crystal & space group & case & theory & remark & average volume per atom [Å³/atom] & measured \\
\hline
monoclinic B2Al2NP3 & C2, No. 5 & - & hybrid DFT (HSE06) & - & 13 & - \\
chalcopyrite ZnSiN2 & - & (110) biaxial strain, ε = +3% & DFT-LDA & - & 10 & - \\
LiLuZn & P-62m & - & hybrid DFT (HSE06) & - & 21 & - \\
orthorhombic BaSrCu3O5 & Amm2, No. 38 & (001) biaxial strain, ε = -2% & DFT (r2SCAN) & - & 14 & - \\
monoclinic CuInAg & P2_1/m, No. 11 & - & DFT (PBEsol) & - & 16 & - \\
monoclinic Ba4ZnCdAs4 & Cm, No. 8 & - & DFT (PBEsol) & - & 31 & - \\
Ni6SiAs & P4/mmm & - & hybrid DFT (HSE06) & - & 11 & - \\
half-Heusler LiAlSi & - & - & DFT (PBEsol) & - & 17 & volume 17.38 Å³/atom (diffraction) \\
MoVC & P21/m & - & DFT-LDA & - & 11 & - \\
triclinic GaSbSSe3 & P1, No. 1 & - & DFT (r2SCAN) & - & 29 & - \\
Pb3SeO4I2 & Amm2 & - & CAM-B3LYP & - & 23 & - \\
3R-MoSe2 & - & - & GFN1-xTB (tight binding) & doubtful: it relaxed to a cell whose proportions differ from the given one's by over 8% & 20 & - \\
rhombohedral Ca2SSe & R-3m, No. 166 & - & WC & - & 24 & - \\
tetragonal AgFeO2 & I-42d, No. 122 & - & HISS & - & 14 & AgFeO2 (R-3m): volume 12.39 Å³/atom (diffraction) \\
WMoS4 & P-6m2 & +1.5% biaxial strain in the (0001) plane & vdW-DF3-opt2 & - & 18 & - \\
monoclinic MgHg3S2Te2 & Pm, No. 6 & (001) biaxial strain, ε = +0.8% & DFT (PBEsol) & - & 29 & - \\
tetragonal La2Ru2GeSi & P4mm, No. 99 & - & PET-MAD-S 1.6 (machine-learned potential) & - & 22 & - \\
cubic CaH2 & Fm-3m, No. 225 & - & DFT (r2SCAN) & - & 13 & CaH2 (Pnma): volume 12.25 Å³/atom (150 K, diffraction) \\
cubic Mg3CdPt4In4 & P-43m, No. 215 & - & r²SCAN+rVV10+SOC & - & 21 & - \\
rhombohedral Mg2Zn3S5 & R3m, No. 160 & - & BEEF-vdW & - & 22 & - \\
tetragonal Ta2Zr2Ru & I4/mmm, No. 139 & - & DFT (PBEsol) & - & 18 & - \\
trigonal Sn4Ge7Pb & P3m1, No. 156 & - & hybrid DFT (HSE06) & - & 28 & - \\
tetragonal ScInAl2N4 & P-4m2, No. 115 & (100) biaxial strain, ε = -1.2% & rSCAN & - & 12 & - \\
trigonal In2GaTe2Se & P-3m1, No. 164 & (11-20) biaxial strain, ε = -1.5% & DFT (r2SCAN) & - & 26 & - \\